First-principles data

## Nb3Ta3Ti2C4 (P3m1), ε_[0001] = -0.5%, uniaxial
r²SCAN results
average volume per atom: 13.7 Å^3/atom

## B2 PdCu
PW91 results
average volume per atom: 13.8 Å^3/atom
lab value: volume = 13.34 Å³/atom (diffraction)

## PbInSi (P6_3/mmc), under 0.5 GPa
MACE-MPA-0 (machine-learned potential) results
average volume per atom: 25.2 Å^3/atom

## Mn4Te3Se (Pm-3m)
DFT-LDA results
remark: not the ground state
average volume per atom: 20.3 Å^3/atom

## PdPtSi (F-43m)
r²SCAN results
average volume per atom: 15.4 Å^3/atom

## InBNSb (Cm), under 1 GPa
PBE+D3(BJ) results
average volume per atom: 17.6 Å^3/atom

## chalcopyrite CuAlSe2 (I-42d)
PBE+D3(BJ) results
average volume per atom: 21.4 Å^3/atom
lab value: volume = 21.54 Å³/atom (diffraction)

## RhIr (P4/mmm), ε_biax = -0.75% in the (001) plane
vdW-DF-cx results
average volume per atom: 13.7 Å^3/atom

## GeBi2Se2Te2 (I-4m2)
GGA-PBE results
average volume per atom: 30.6 Å^3/atom

## B2NP (P-6m2), under 4.5 GPa
PBE+D3 results
average volume per atom: 11.2 Å^3/atom

## D022 TaAl3 (I4/mmm)
GGA-PBEsol results
average volume per atom: 15.6 Å^3/atom
lab value: volume = 15.75 Å³/atom (293 K, diffraction)

## BiGdSr2O6 (P2_1/c)
PBE+U results
average volume per atom: 15.7 Å^3/atom

## TiZrSi4 (F222), ε_biax = +1.6% in the (010) plane
r²SCAN results
average volume per atom: 15.8 Å^3/atom

## NaGdSSe (R3m), -3% biaxial strain in the (0001) plane
MACE-MPA-0 (machine-learned potential) results
average volume per atom: 24.1 Å^3/atom

## vacancy-ordered double perovskite Cs2TeCl6
GGA-PBEsol results
average volume per atom: 31.5 Å^3/atom
lab value: volume = 31.69 Å³/atom (diffraction)

## zinc-blende GaN (F-43m)
DFT-LDA results
average volume per atom: 11.2 Å^3/atom
lab value: GaN (P63mc): volume = 11.52 Å³/atom (diffraction)

## CsRbCl2 (P-3m1), +3% biaxial strain in the (0001) plane
vdW-DF-cx results
average volume per atom: 39.5 Å^3/atom

## Sr2SnNbO6 (P4/mmm), at 9 GPa
r²SCAN results
average volume per atom: 12.7 Å^3/atom

## SnGeC6 (P-42m)
r²SCAN results
average volume per atom: 9.5 Å^3/atom

## PbRu2SnO6 (P4/mmm)
MACE-MPA-0 (machine-learned potential) results
average volume per atom: 12.8 Å^3/atom

## Al3Ga2InAs6 (Cm)
GGA-PBEsol results
average volume per atom: 23.7 Å^3/atom

## Nb2TiHfN4 (P2/m), ε_biax = +0.75% in the (001) plane
GGA-PBEsol results
average volume per atom: 10.5 Å^3/atom

## NaSn3 (Pm-3m), +2.4% uniaxial strain along [001]
DFT-LDA results
average volume per atom: 25.0 Å^3/atom

## InCu2ScO4 (C2/m), ε_biax = -3% in the (001) plane
PET-OMAD-S (machine-learned potential) results
average volume per atom: 12.8 Å^3/atom

## pyrite-type Bi2Pt
GGA-PBEsol results
average volume per atom: 25.3 Å^3/atom
lab value: volume = 25.08 Å³/atom (diffraction)

## W3VTa2 (Cmmm)
GGA-PBE results
average volume per atom: 16.2 Å^3/atom

## SnZn2Hg (F-43m), under 1 GPa
PET-OMat-S (machine-learned potential) results
average volume per atom: 21.3 Å^3/atom

## FeSn2 (I4/mcm), no spin
GGA-PBEsol results
average volume per atom: 17.8 Å^3/atom
lab value: FeSn2 (I4/mcm): volume = 18.92 Å³/atom (295 K, diffraction)

## TiHfSi2O8 (P2)
r²SCAN results
average volume per atom: 10.5 Å^3/atom

## HgY2Se4 (P3m1), under 1.5 GPa
GGA-PBEsol results
average volume per atom: 31.8 Å^3/atom

## alpha-Sn (Fd-3m), ε_biax = -1.5% in the (001) plane
GFN1-xTB (tight binding) results
average volume per atom: 34.1 Å^3/atom
lab value: unstrained Sn (Fd-3m): volume = 34.19 Å³/atom (diffraction)

## Pd2NiGe2Si (P-4m2), -3.6% biaxial strain in the (001) plane
GGA-PBEsol results
average volume per atom: 14.0 Å^3/atom